First-principles data

hexagonal Zr₂N₂Te (P6₃/mmc, #194) | r2SCAN+rVV10 | V/N 17 Å3/atom
CdHg4SSeTe3 (Cm) | PET-MAD-S 1.6+D3(BJ) (machine-learned potential) | V/N 32 Å3/atom
orthorhombic iron(IV) fluoride (FeF₄) (Cmmm, #65), -0.75% uniaxial strain along [100] | r2SCAN+rVV10 (remark: not the ground state) | V/N 12 Å3/atom
MgBe2SeS2 (Cc) | PET-OMat-S (machine-learned potential) | V/N 18 Å3/atom
Be4Se3O (P-43m), +1% uniaxial strain along [110] | PET-OMat-S (machine-learned potential) | V/N 14 Å3/atom
trigonal ordered Ga₀.₂₅Al₀.₇₅N (P3m1, #156), at 20 GPa | PET-OMat-S (machine-learned potential) | V/N 10 Å3/atom
triclinic BeAg₂GeTe₃Se (P1, #1), +3% biaxial strain in the (001) plane | DFT-HSE06 | V/N 28 Å3/atom
monoclinic ordered In₀.₂₅Al₀.₇₅As₀.₂₅Sb₀.₇₅ (Cm, #8), +3% biaxial strain in the (001) plane | DFT-PBEsol | V/N 30 Å3/atom
cubic Ba₄Po₃S (Pm3̄m, #221) | r2SCAN+D3(BJ)-ATM | V/N 43 Å3/atom
Al3BN2P2 (P3m1) | DFT-HSE06 | V/N 13 Å3/atom
triclinic YLu₂ScO₆ (P1, #1) | DFT-PBEsol | V/N 13 Å3/atom
monoclinic YInGe₂O₇ (C2, #5), +2% biaxial strain in the (001) plane | DFT-r2SCAN | V/N 14 Å3/atom
rhombohedral tungsten disulphide, +2.4% uniaxial strain along [11-20] | rev-vdW-DF2 | V/N 18 Å3/atom; vs lab value: unstrained WS2 (R3m): volume 17.74 Å³/atom (diffraction)
hexagonal Y₃AgAl₅ (P6̄2m, #189) | DFT-PBEsol | V/N 21 Å3/atom
trigonal VTaCSe₂ (P3m1, #156), +0.75% biaxial strain in the (11-20) plane | r2SCAN+D3(BJ) | V/N 16 Å3/atom
In4GaAs5 (I-4) | MACE-MPA-0 (machine-learned potential) | V/N 28 Å3/atom
orthorhombic Al₃PAsSb (C222₁, #20) | DFT-r2SCAN | V/N 24 Å3/atom
AgSnP (R3m) | DFT-HSE06 | V/N 27 Å3/atom
rhombohedral ordered Sn₀.₄Ge₀.₆S₀.₄Se₀.₆ (R3m, #160) | DFT (LDA) (remark: doubtful: it relaxed to a cell whose proportions differ from the given one's by over 8%) | V/N 22 Å3/atom
orthorhombic AlSn₃Cu₂ (Fmm2, #42) | DFT (LDA) | V/N 18 Å3/atom
tetragonal NbNi₂Si₂ (I4/mmm, #139) | DFT-PBEsol | V/N 13 Å3/atom
tetragonal ordered CsLiSe₀.₅Te₀.₅ (P4mm, #99) | DFT-PBEsol | V/N 31 Å3/atom
ZrTiAu8 (P4/m) | N12 | V/N 17 Å3/atom
tetragonal Al₂Se₅ (I4/m, #87) | DFT-r2SCAN | V/N 25 Å3/atom
ZrAl2 (P6/mmm) | DFT-PBEsol | V/N 18 Å3/atom
trigonal Hf₂TiSnC₄ (P3m1, #156) | PET-MAD-S 1.6 (machine-learned potential) | V/N 15 Å3/atom
ZnPd2Al4 (Cmmm) | rev-vdW-DF2 | V/N 16 Å3/atom
tetragonal Nb₂Mn (I4/mcm, #140) | MS0 | V/N 16 Å3/atom
Sc2TiN (Immm) | DFT-PBEsol | V/N 16 Å3/atom
orthorhombic K₂Li₄BiSb (Pmm2, #25) | r2SCAN+SOC | V/N 28 Å3/atom
tetragonal NiAu₂ (I4/mmm, #139) | AM05 | V/N 15 Å3/atom
hexagonal Fe₃Ni (P6₃/mmc, #194) | DFT-HSE06 (remark: not the ground state) | V/N 12 Å3/atom